Calculated properties

crystal & space group & case & theory & remark & result & observed \\
\hline
CdHg$_2$Zn$_2$S$_5$ & R3m & at 2 GPa & HSE06 hybrid DFT & - & lattice constant a 3.984 angstrom; length of lattice vector c 49.58 angstrom; mass density 5.883 g/cm3; mean nearest-neighbor separation 2.420 angstrom; shortest bond length from Hg to its first coordination sphere 2.499 angstrom; longest Hg–neighbour distance in the first coordination sphere 2.517 angstrom & - \\
Nb$_2$V$_2$C$_3$N & R$\bar{3}$m & - & DFT (PBEsol) & - & mean density of states in a window of roughly ±0.2 eV centred on E$_F$ 0.405 states/eV per atom; G$_{Hill}$ 193.8 GPa; E$_{VRH}$ 483.2 GPa; stiffness matrix element C11 574.5 GPa; stiffness matrix element C12 170.3 GPa; stiffness matrix element C13 206.9 GPa & - \\
MgLuNi2P2 & P-3m1 & - & HSE06 hybrid DFT & - & mean atomic volume 15.1 Å³ per atom & - \\
In2BPAs2 & Imm2 & - & r2SCAN meta-GGA & - & mean atomic volume 22.1 Å³ per atom & - \\
Ba2BiBr & R-3m & on the lattice of Ba2BiI & HSE06 hybrid DFT & - & theoretical E$_g$ 1.55 eV & - \\
C$_{20}$H$_{16}$ & P$\bar{1}$ & at 1.5 GPa & HSE06+D3 & - & mean atomic volume 8.3 Å³ per atom & C20H16 (P-1) at ambient pressure: volume = 9.36 Å³/atom (143 K, diffraction) \\
PdSeBr & C2/m & - & r²SCAN+rVV10 & - & E$_{form}$ -0.48 eV atom⁻¹ & - \\
Ag$_2$MnSO$_6$ & R3 & - & HSE06 hybrid DFT & - & net magnetic moment μ 0.30 μB per atom & - \\
HfSnO4 & P-4m2 & - & MS2 & doubtful: it includes the strain energy of another functional's geometry & E$_{form}$ -2.55 eV atom⁻¹ & - \\
Pd$_5$SnP & P4/mmm & - & HSE06 hybrid DFT & - & theoretical E$_g$ 0.00 eV & - \\
CaAs & P$\bar{6}$2m & - & DFT-LDA & - & mean atomic volume 24.7 Å³ per atom & volume = 26.39 Å³/atom (diffraction) \\
MgYCu$_2$ & Fm$\bar{3}$m & - & DFT (PBEsol) & - & bulk modulus 78 GPa & - \\